With WC, we obtain for rhombohedral SrSc<sub>2</sub>HfO<sub>6</sub> (space group R32) (remark: doubtful: it includes the strain energy of another functional's geometry) an E<sub>form</sub> of -3.51 eV atom⁻¹. With SevenNet-0 (machine-learned potential), we obtain for tetragonal BaSrRuO<sub>4</sub> (space group I4mm) a K<sub>0</sub> of 99 GPa. Calculations on glaserite-type K<sub>3</sub>TmV<sub>2</sub>O<sub>8</sub> with PBE+U yield a unit-cell edge length a of 5.971 Å and a lattice parameter c of 7.662 Å. As measured, K3TmV2O8 (P-3m1) has a = 5.883, c = 7.609 Å (single crystal, 293 K, single-crystal X-ray diffraction). Calculations on NbCo2Al (space group P4/mmm) with PBE yield a unit-cell edge length a of 2.797 Å, a lattice parameter c of 6.569 Å, a mass density of 7.681 g cm⁻³ and a mean nearest-neighbour distance of 2.523 Å. Calculations on trigonal HfSi<sub>4</sub>C<sub>5</sub> (space group P3m1) with PET-OMat-S (machine-learned potential) yield an E<sub>form</sub> of -0.13 eV atom⁻¹. Calculations on ZrTi3N4 (space group R-3m) (+1.6% biaxial strain in the (0001) plane) with GFN1-xTB (tight binding) yield a cell volume per atom of 9.6 Å³ per atom. With PBE+D3(BJ), we obtain for rhombohedral AgGaSeTe (space group R3m) (in the unit cell of InGaSeTe) (remark: doubtful) a mean distance d<sub>avg</sub> of the 4 nearest atoms from the Ag site of 2.683 Å. Calculations on L12 Fe<sub>3</sub>Ni with PBE (remark: doubtful) yield a ⟨v<sub>F</sub>⟩ of 2.721 10⁵ m/s. With Tersoff (force field), we obtain for zincblende Si<sub>0.5</sub>Ge<sub>0.5</sub> (under 2 GPa pressure) (remark: without LO-TO splitting) a maximum zone-center phonon frequency (no LO-TO splitting) of 460 1/cm. In the lab, Si0.5Ge0.5 (diamond-type random alloy, Fd-3m) shows a highest zone-centre phonon of 490 cm⁻¹ (film, 300 K, Raman scattering). Calculations on tetragonal ordered AlAs<sub>0.5</sub>Sb<sub>0.5</sub> (space group P-4m2) (in the unit cell of Ga<sub>2</sub>AsSb) with PBEsol yield a mean nearest-neighbour distance of 2.519 Å and a mean distance d<sub>avg</sub> of the 4 nearest atoms from the Al site of 2.553 Å. With PBEsol, we obtain for orthorhombic ordered Hf<sub>0.25</sub>Zr<sub>0.75</sub>O<sub>2</sub> (space group Pmm2) ((001) in-plane biaxial strain of -3%, no out-of-plane cell relaxation) a calculated E<sub>g</sub> (direct) of 4.366 eV. With LDA, we obtain for orthorhombic PbMg<sub>4</sub>Se<sub>5</sub> (space group Imm2) a cell volume per atom of 27.4 Å³ per atom. Calculations on ZrNbO4 (space group P4/mmm) with r²SCAN yield a cell volume per atom of 10.6 Å³ per atom. Calculations on trigonal ordered Ge<sub>0.625</sub>Si<sub>0.375</sub> (space group P3m1) with GFN1-xTB (tight binding) yield a cell volume per atom of 23.3 Å³ per atom. With PBEsol, we obtain for cubic InAlO<sub>3</sub> (space group Pm-3m) (in the unit cell of YAlO<sub>3</sub>) a density of electronic states g(E) within roughly 0.2 eV on either side of the Fermi level of 0.231 states/eV per atom. With r2SCAN+D3(BJ), we obtain for monoclinic Lu<sub>4</sub>O<sub>3</sub>Te<sub>3</sub> (space group Cm) (remark: doubtful: it includes the strain energy of another functional's geometry) an E<sub>form</sub> of -2.73 eV atom⁻¹. Calculations on orthorhombic GaInPSb (space group Pmm2) ((001) in-plane biaxial strain of +2%, no out-of-plane cell relaxation) with MS2 yield a calculated band gap of 0.00 eV. Calculations on HfZrO4 (space group Pc) (+2.4% uniaxial strain along [010], other dimensions held) with GW (G0W0@PBE) yield a calculated band gap of 5.61 eV. Calculations on 2H-lead iodide (-1.2% isotropic strain within the (0001) plane) with HSE06@PBE yield a calculated band gap of 2.80 eV. When unstrained PbI2 (P-3m1) is measured, the band gap is 2.55 eV. Calculations on tetragonal TaO<sub>2</sub>Cl (tantalum dioxychloride) (space group P4/mmm) with HSE06@PBE yield a calculated E<sub>g</sub> (direct) of 3.909 eV. Calculations on MgY2Te4 (space group P-6m2) with MS2 yield a hole effective mass (harmonic mean over directions) of 0.775 m_0. With PBEsol, we obtain for tetragonal Mg<sub>2</sub>SnZnO<sub>4</sub> (space group I4mm) an E<sub>form</sub> of -1.92 eV atom⁻¹. With PBEsol, we obtain for orthorhombic Pt<sub>2</sub>Pd<sub>4</sub>GeSi<sub>2</sub> (space group Amm2) (+1.6% uniaxial deformation along [001]) a density of electronic states g(E) within roughly 0.2 eV on either side of the Fermi level of 0.208 states/eV per atom. With PBEsol, we obtain for MnFePt3Ni3 (space group P-4m2) (on the lattice of MnFeCo3Ni3) a mean nearest-neighbour distance of 2.428 Å and a mean distance d<sub>avg</sub> of the 12 nearest atoms from the Pt site of 2.481 Å.